First-principles data

crystal & symmetry & theory & volume per atom [A^3/atom] & measured \\
\hline
copper (Cu) & - & GGA-PBEsol & 11.3 & volume 11.79 Å³/atom (293 K, diffraction) \\
TiTa2NbO8 & C2/m & PBEsol+U & 11.5 & - \\
ordered Hf$_{0.25}$Zr$_{0.75}$N & Pm$\bar{3}$m & r²SCAN & 11.9 & - \\
Ti$_2$ZnSi & Pmmm & GGA-PBE & 14.9 & - \\